DFT results

## CoTiNi2Ge4 (Pm)
PBEsol results
V/N: 14.1 Å3/atom

## Hf3ZrO8 (P-1)
SevenNet-l3i5 (machine-learned potential) results
V/N: 11.4 Å3/atom

## MgZn2Se3 (P3m1)
rSCAN results
V/N: 23.8 Å3/atom

## CuAuSn (I4/mmm)
PBE results
V/N: 18.8 Å3/atom

## KScCd2F8 (Cm), ε_[010] = -1.5%, uniaxial
MACE-MPA-0 (machine-learned potential) results
V/N: 18.9 Å3/atom

## AuInSn3 (Cc)
PBE results
V/N: 26.3 Å3/atom

## Zr3N (R-3c), (0001)-plane biaxial strain: -0.75%
PBEsol results
V/N: 17.5 Å3/atom

## antiperovskite Sc3InN
PBEsol results
V/N: 17.3 Å3/atom
measured: volume 17.60 Å³/atom (diffraction)

## RhPt (R-3m), (10-10)-plane biaxial strain: -1.5%
PBEsol results
V/N: 14.1 Å3/atom

## KCrF3 (C2/m), -0.8% biaxial strain in the (001) plane
PBE results
V/N: 15.1 Å3/atom
measured: unstrained KCrF3 (C2/m): volume 14.55 Å³/atom (diffraction)

## Bi4AsO4I (C2/m)
r2SCAN results
V/N: 20.4 Å3/atom

## rutile-type NiF2, (001)-plane biaxial strain: +0.8%
r2SCAN results
V/N: 11.1 Å3/atom
measured: unstrained NiF2 (P42/mnm): volume 11.11 Å³/atom (diffraction)

## MgCdZnO3 (Imm2)
MACE-MPA-0 (machine-learned potential) results
V/N: 13.7 Å3/atom

## InGaPAs (P-4m2), (110)-plane biaxial strain: -1.2%
PBE results
V/N: 24.7 Å3/atom

## Ga2AlAs2Sb (P3m1)
PBEsol results
V/N: 24.8 Å3/atom

## YSc2InN4 (P4/mmm)
MACE-MPA-0 (machine-learned potential) results
V/N: 12.8 Å3/atom